First-principles data

BaMn2As2 (space group I4/mmm), at 20 GPa
functional: MACE-MPA-0 (machine-learned potential)
V/N: 17.1 Å^3/atom

YNbO₄ (space group Cmmm, orthorhombic)
functional: GGA-PBE
V/N: 13.5 Å^3/atom
measured: YNbO4 (C2/c): volume 12.22 Å³/atom (diffraction)

double perovskite Ba₂ScNbO₆ (space group Fm3̄m, cubic)
functional: SCAN
V/N: 14.1 Å^3/atom

K₂CuSbI₆ (space group Fm3̄m, cubic)
functional: r²SCAN
V/N: 39.8 Å^3/atom

cubic Ag2O (space group Pn-3m), +0.8% biaxial strain in the (001) plane
functional: MACE-MPA-0+D3(BJ) (machine-learned potential)
V/N: 18.1 Å^3/atom
measured: unstrained Ag2O (Pn-3m): volume 17.50 Å³/atom (diffraction)

TaW₃C₂ (space group P6₃/mmc, hexagonal), (101̄0) in-plane biaxial strain of -1.5%
functional: GGA-PBEsol
V/N: 12.6 Å^3/atom

Ir (space group Fd-3m)
functional: r²SCAN
V/N: 15.4 Å^3/atom
measured: Ir (Fm-3m): volume 14.15 Å³/atom (diffraction)

TiVO₄ (space group P2₁/c, monoclinic)
functional: GGA-PBEsol
V/N: 10.0 Å^3/atom

half-Heusler TiCoSb, uniaxial strain ε = +2.4% along [110]
functional: PET-MAD-S 1.6+D3(BJ) (machine-learned potential)
V/N: 16.5 Å^3/atom

Ba₂TiSnO₆ (space group Pmm2, orthorhombic), (100) in-plane biaxial strain of -2.4%
functional: MACE-MPA-0 (machine-learned potential)
V/N: 13.6 Å^3/atom

hcp Tc (space group P6₃/mmc, hexagonal), at 10 gigapascals
functional: SCAN
V/N: 13.7 Å^3/atom
measured: Tc (P63/mmc) at ambient pressure: volume 14.30 Å³/atom (diffraction)

cubic antiperovskite Ba₃NAs
functional: r²SCAN
remark: doubtful: two programs disagree under PBEsol
V/N: 31.7 Å^3/atom

ZrTaTi₂Si₄ (space group Cmmm, orthorhombic), uniaxial strain ε = +0.5% along [100]
functional: GGA-PBEsol
V/N: 15.4 Å^3/atom

Zr₃GeO₈ (space group Pmm2, orthorhombic)
functional: rigid-ion Morse (force field)
remark: doubtful: it relaxed to a cell whose proportions differ from the given one's by over 8%
V/N: 11.2 Å^3/atom
measured: Zr3GeO8 (I-42m): volume 10.91 Å³/atom (diffraction)

Ta3WMo3 (space group R3m), -2.25% biaxial strain in the (0001) plane
functional: PET-OMat-S (machine-learned potential)
V/N: 16.4 Å^3/atom

V₂O₅ (space group C2/m, monoclinic)
functional: r2SCAN+D3(BJ)-ATM
V/N: 11.8 Å^3/atom
measured: volume 12.42 Å³/atom (diffraction)

SnH₄ (space group Pban, orthorhombic)
functional: PBEsol+D3(BJ)
V/N: 13.0 Å^3/atom

Mg₁₀GeBi (space group C2, monoclinic), at 3 gigapascals
functional: GGA-PBEsol
V/N: 21.2 Å^3/atom

BiPSe₄ (space group Cm, monoclinic)
functional: SCAN
V/N: 30.7 Å^3/atom

TiVCo2Si2 (space group Pmn21), -1.5% biaxial strain in the (001) plane
functional: PET-MAD-S 1.6 (machine-learned potential)
V/N: 12.0 Å^3/atom

ZnTe, (001) in-plane biaxial strain of +2.4%
functional: PET-OMAD-S (machine-learned potential)
V/N: 28.6 Å^3/atom
measured: unstrained ZnTe (F-43m): volume 28.08 Å³/atom (diffraction)

Ag₃Cu₃Sn₂ (space group Amm2, orthorhombic), (010) in-plane biaxial strain of +1%
functional: PET-OMat-S (machine-learned potential)
V/N: 17.3 Å^3/atom

RbCuO (space group I4/mmm, tetragonal), I4̄m2 before relaxation
functional: revPBE+D3(BJ)
V/N: 21.4 Å^3/atom
measured: volume 22.04 Å³/atom (diffraction)

FeCoB₂ (space group Pmc2₁, orthorhombic), uniaxial strain ε = +2.4% along [001]
functional: GGA-PBE
V/N: 7.9 Å^3/atom

MnAs₂F₁₂ (space group I4̄2d, tetragonal)
functional: PBE+U
V/N: 15.3 Å^3/atom

ordered CdSe₀.₅Te₀.₅ (space group R3m, rhombohedral)
functional: r²SCAN
V/N: 32.0 Å^3/atom

NiAs-type CoSb
functional: GGA-PBEsol
V/N: 16.2 Å^3/atom
measured: volume 17.03 Å³/atom (diffraction)

In2GaAlP4 (space group R3m)
functional: GGA-PBEsol
V/N: 22.8 Å^3/atom

HgZnSeTe (space group R3m, rhombohedral)
functional: GGA-PBE
V/N: 24.5 Å^3/atom

CuPbAlAs₂ (space group Pmmm, orthorhombic)
functional: SevenNet-l3i5 (machine-learned potential)
V/N: 26.2 Å^3/atom

CsCl-type TiCu, CsCl-type starting geometry
functional: EAM (force field)
V/N: 14.7 Å^3/atom
measured: TiCu (P4/mmm): volume 14.08 Å³/atom (diffraction)

Pb5Se3Te2 (space group C2/m), -2.4% biaxial strain in the (0001) plane
functional: r²SCAN
V/N: 30.8 Å^3/atom